AlAs3CdSi (Cm, monoclinic) was studied in HSE06 hybrid DFT, where its theoretical direct band gap equals 0.74 eV and its theoretical E_gap with SO coupling equals 0.67 eV.
VO2F (Cc) was studied in r2SCAN meta-GGA, where its calculated density equals 3.44 g cm⁻³, its energy relative to competing phases equals 2 meV/atom and its cohesive energy per atom equals 5.45 eV atom⁻¹.
wurtzite copper monochloride was studied in r2SCAN meta-GGA, where its hydrostatic piezoelectric charge coefficient equals 1.9 pC/N, its algebraically smallest principal piezoelectric strain constant under a polar-axis field equals -9.3 pC/N, its largest shear piezoelectric strain constant equals 28.3 pC/N and its maximum thickness-shear mode (TSM) coupling k² equals 13.8 %.
Within derived from AMSET without the carriers' screening of phonons (r²SCAN's bands fitted to HSE06's, with spin-orbit coupling), and from the phonons' Boltzmann equation (r²SCAN+U), AuCuO2 (P2_1/c, monoclinic) (temperature: 300) is found to have a p-type zT_max at 600 K with κ_lat extrapolated from 300 K of 0.15.
zinc monoselenide (ZnSe) (F-43m, cubic) (temperature: 300) was studied in Boltzmann equation in PET-MAD, on a structure that the potential relaxed and DFT didn't, where its orientationally averaged κph at T = 300 K from the BTE with MLIP force constants equals 21.61 W/m·K, its highest principal lattice thermal conductivity at 300 K from the Peierls–Boltzmann equation with a machine-learned force field equals 21.61 W/m·K, its smallest eigenvalue of κ_lat (ML potential, phonon BTE, T = 300 K) equals 21.61 W/m·K, its max/min LTC anisotropy at 300 K (MLIP-BTE) equals 1.00, its MLIP-BTE average κ_lat at 300 K with no isotope scattering equals 22.99 W/m·K and its mean ratio of phonon linewidth to phonon frequency at 300 K from the Boltzmann equation with MLIP force constants equals 0.89 %. In the lab, ZnSe (F-43m) shows a thermal conductivity of 18 W/(m K) (cubic, single crystal).
Within r2SCAN meta-GGA, spinel magnesium cobaltite (temperature: 300) is found to have a LTC in the direction of easiest heat flow at 300 K from the phonon Boltzmann equation at the r2SCAN level of 64.19 W/m·K, an average lattice thermal conductivity κL at 300 K without isotope scattering (Boltzmann transport equation, r2SCAN) of 64.95 W/m·K, a relative weight of four-phonon processes in the scattering of heat-conducting phonons at 300 K (r2SCAN Boltzmann transport) of 2.1 %, a phonon mean-free-path at a normalised accumulated thermal conductivity of 0.5 at 300 K (Peierls–Boltzmann equation, r²SCAN) of 195.5 nm, a κL along a at 300 K (BTE, r2SCAN) of 64.19 W/m·K and a b-axis lattice thermal conductivity at 300 K from the Boltzmann transport equation with r2SCAN of 64.19 W/m·K.
The (110) surface of NF3 (P213) was studied in r²SCAN+rVV10 (remark: perhaps lowered by a distortion), where its specific surface energy equals 0.06 J m⁻².
Within r2SCAN meta-GGA, AlO5ScZn2 (P6_3/mmc, hexagonal) is found to have a magnetization M of 0.00 μB/atom.
Within HSE06 hybrid DFT, Ga4InN5 (I-4, tetragonal) (temperature: 300) is found to have a BTE-predicted c-direction phonon thermal conductivity κph at 300 K in HSE06 of 83.08 W/m·K. When Ga4InN5 (alloy, P63mc) is measured, the thermal conductivity is 4.7 W/(m K) (film, doped, 125 nm, along c, 295 K, time-domain thermoreflectance).
YSi3O (P-3m1) (temperature: 300) was studied in Boltzmann equation in r²SCAN, where its r2SCAN average phonon linewidth-to-frequency ratio at 300 K equals 0.8 % and its proportion of κL due to wave-like phonon tunnelling at 300 K (Boltzmann equation, r2SCAN) equals 1.48 %.
AsLaPd (P6_3/mmc, hexagonal) was studied in GGA-PBEsol, where its K0 equals 103 GPa.
Within r²SCAN+rVV10, Nb2Ti(01-14) surface (P-3m1, trigonal) is found to have a specific surface energy of 2.33 J m⁻².
In2O10Sb3 (P-42_1m, tetragonal) was studied in GGA-PBEsol, where its modulus of elasticity in shear equals 73 GPa and its Young's modulus (Y) equals 192 GPa.
Al2SnTe (I-42d, tetragonal) (carriers: holes) was studied in PBEsol, with the gap widened to HSE06's, where its optical dielectric constant ε∞ with the gap opened to match HSE06 equals 12.4 and its total (electronic + ionic) dielectric constant with the gap shifted to that of HSE06 equals 14.4.
F4MnV (P2/m, monoclinic) was studied in r²SCAN+U, where its K0 equals 56 GPa.
Within r2SCAN meta-GGA, VP4 (C2/c) is found to have a cell volume per atom of 16.6 Å^3/atom.
Within r2SCAN meta-GGA, N12P6SZn4(110) surface (I-43m, cubic) is found to have a specific surface energy of 2.05 J m⁻².
Within r2SCAN meta-GGA, As6NaRb6YZr2 (Ibam, orthorhombic) is found to have a theoretical Kane energy parameter of the lowest vertical band-to-band transition of 0.07 eV.
Lu3O6Y (R3, rhombohedral) was studied in HSE06 hybrid DFT, where its magnetization M equals 0.00 μB/atom.
Within Meep, on r²SCAN, MgN3Ti2 (P-3m1, trigonal) is found to have an extinction ratio of the wire-grid polariser at a wavelength of 248 nm of 50.1 dB and a wire-grid transmission for the passed polarisation at 248 nm of 39 %.
CuSbTe (C2/m) was studied in r²SCAN+rVV10, where its E_f equals 0.03 eV atom⁻¹.
PRuS (P2_1/c, monoclinic) was studied in r²SCAN+rVV10, where its magnetization M equals 0.00 μB/atom.
Within phonons at Γ and the response to a field (r²SCAN+rVV10), Hg2W3MoSe6S2 (R-3m) is found to have an AMSET input static dielectric constant ε0 of 13.3 and an effective polar-mode energy Epo of 6 meV.
Within r²SCAN+U, Cs4FeO6Ru (Amm2, orthorhombic) is found to have a cell volume per atom of 19.9 Å^3/atom.